Simulation summary

Within DFT-PBEsol, a neutral In monovacancy (site 4 of 4) in rhombohedral ordered InAs0.25Sb0.75 (space group R3m, no. 160) (32 atoms per supercell) is found to have an electronic density of states near the Fermi level (within about 0.4 eV) of 0.275 states/eV per atom. Within DFT-PBEsol, Ge-site Si (next to 3 Pd and 6 Ti) in trigonal TiPdGe (space group P31m, no. 157) (1/9 substitution) is found to have an electronic density of states near the Fermi level (within about 0.4 eV) of 0.657 states/eV per atom. Within DFT-PBE, a neutral Mo-on-Ta antisite defect in hexagonal TaMoS2Te2 (space group P-6m2, no. 187) (24 atoms per supercell) is found to have an electronic density of states near the Fermi level (within about 0.4 eV) of 0.471 states/eV per atom. W substituting for Ti in TiTaSi4 (space group C2) (1 in 5) was studied in DFT (r2SCAN), where its electronic density of states near the Fermi level (within about 0.4 eV) equals 0.385 states/eV per atom. monoclinic Bi5SbAs6 (space group Cm, no. 8) was studied in DFT-PBE, where its electronic density of states near the Fermi level (within about 0.4 eV) equals 0.216 states/eV per atom and its ΔH_mix relative to SbAs (C2/m) and BiAs (C2/m) equals 1.211 meV/atom. Within DFT-PBE, F substituting for N (site 5 of 6) in Mo7CrN8 (space group Cm) (1 in 16) is found to have an electronic density of states near the Fermi level (within about 0.4 eV) of 0.425 states/eV per atom, a spin polarization near EF of -1.02 %, a total spin magnetic moment of the cell of 0.580 Bohr magnetons and a largest atomic spin magnetic moment of 0.732 Bohr magnetons. Within PBE+D3(BJ), a neutral S monovacancy (next to 3 Ta) in hexagonal FeTaS4 (space group P-6m2, no. 187) (24 atoms per supercell) is found to have an electronic density of states near the Fermi level (within about 0.4 eV) of 0.520 states/eV per atom, a spin polarization near EF of -12.20 %, a total spin magnetic moment of the cell of 5.435 Bohr magnetons and a largest atomic spin magnetic moment of 1.447 Bohr magnetons. trigonal SnPtSe4 (space group P-3m1, no. 164) was studied in DFT (r2SCAN), where its electronic density of states near the Fermi level (within about 0.4 eV) equals 0.160 states/eV per atom. A neutral Os monovacancy in trigonal TiOsP (space group P31m, no. 157) (27 atoms per supercell) was studied in SCAN, where its electronic density of states near the Fermi level (within about 0.4 eV) equals 0.537 states/eV per atom. In experiments on HfN (Fm-3m), the shear modulus is 202 GPa (cubic), the Young's modulus is 530 GPa (fcc), the C11 is 679 GPa (295 K, neutron scattering), the C12 is 119 GPa (295 K, neutron scattering) and the C44 is 150 GPa (295 K, neutron scattering). rock-salt HfN (space group Fm-3m, no. 225) was studied in DFT (r2SCAN), where its electronic density of states near the Fermi level (within about 0.4 eV) equals 0.301 states/eV per atom, its G_Hill equals 165.2 GPa, its isotropic Young's modulus in the Voigt–Reuss–Hill (VRH) scheme equals 415.0 GPa, its single-crystal elastic constant C11 equals 609.6 GPa, its single-crystal elastic constant C12 equals 120.5 GPa and its single-crystal elastic constant C44 equals 126.5 GPa. Within DFT (r2SCAN), Sn-site Sb (site 3 of 4) in monoclinic Pd4AuAgSn4 (space group Pm, no. 6) (25% Sb-doped) is found to have an electronic density of states near the Fermi level (within about 0.4 eV) of 0.302 states/eV per atom. Within LAK, a neutral Hf vacancy in TaHfC2 (space group P-6m2) (32-atom cell) is found to have an electronic density of states near the Fermi level (within about 0.4 eV) of 0.236 states/eV per atom. Within RPBE, Co-site Al in rhombohedral CoNiGe2Si2 (space group R3m, no. 160) (1/4 substitution) is found to have an electronic density of states near the Fermi level (within about 0.4 eV) of 0.375 states/eV per atom. A neutral Si monovacancy (site 4 of 5) in trigonal GeSi5C5Sn (space group P3m1, no. 156) (36 atoms per supercell) was studied in GFN1-xTB (tight binding), where its electronic density of states near the Fermi level (within about 0.4 eV) equals 0.258 states/eV per atom. monoclinic Fe3Co4Ni5 (space group Pm, no. 6) was studied in DFT-PBE, where its electronic density of states near the Fermi level (within about 0.4 eV) equals 0.824 states/eV per atom, its spin polarization near EF equals -52.55 % and its largest atomic spin magnetic moment equals 2.731 Bohr magnetons. Ti-site Mo in MAX-phase Ti2CGe (1/16 substitution) was studied in DFT (r2SCAN) (remark: doubtful: the average over energy may be far from the value at the Fermi level itself, and can even change the other way), where its electronic density of states near the Fermi level (within about 0.4 eV) equals 0.415 states/eV per atom. Within DFT-PBEsol, Se-site As in pyrite-type PdSe2 (1/16 substitution) is found to have an electronic density of states near the Fermi level (within about 0.4 eV) of 0.550 states/eV per atom. Within DFT-PBEsol, cubic Ti3Fe5 (space group Im-3m, no. 229) is found to have an electronic density of states near the Fermi level (within about 0.4 eV) of 0.679 states/eV per atom, a spin polarization near EF of 20.32 %, a largest atomic spin magnetic moment of 2.477 Bohr magnetons, a G_Hill of 99.41 GPa, an isotropic Young's modulus in the Voigt–Reuss–Hill (VRH) scheme of 257.5 GPa and a single-crystal elastic constant C11 of 353.4 GPa. A neutral Nb-on-Al antisite defect in rhombohedral TiNbRu4Al2 (space group R-3m, no. 166) (32 atoms per supercell) was studied in rev-vdW-DF2 (remark: doubtful), where its electronic density of states near the Fermi level (within about 0.4 eV) equals 0.293 states/eV per atom. Li-site Cd in trigonal LiAuSn2 (space group P-3m1, no. 164) (1/9 substitution) was studied in AM05, where its electronic density of states near the Fermi level (within about 0.4 eV) equals 0.336 states/eV per atom. Within DFT-PBEsol, a neutral C interstitial in FeB-type TiSi (space group Pnma) (32-atom cell) is found to have an electronic density of states near the Fermi level (within about 0.4 eV) of 0.443 states/eV per atom. Within DFT (LDA), cubic Ag4LiZn3 (space group Im-3m, no. 229) is found to have an electronic density of states near the Fermi level (within about 0.4 eV) of 0.290 states/eV per atom. Cd substituting for Ag (site 2 of 3) in AuAg5 (space group P-3m1) (1 in 20) was studied in DFT-PBE, where its electronic density of states near the Fermi level (within about 0.4 eV) equals 0.255 states/eV per atom. A neutral Cr vacancy in CrMoN2 (space group P63/mmc) (32-atom cell) was studied in DFT-PBEsol, where its electronic density of states near the Fermi level (within about 0.4 eV) equals 0.524 states/eV per atom, its spin polarization near EF equals 3.36 %, its total spin magnetic moment of the cell equals 3.411 Bohr magnetons and its largest atomic spin magnetic moment equals 0.830 Bohr magnetons.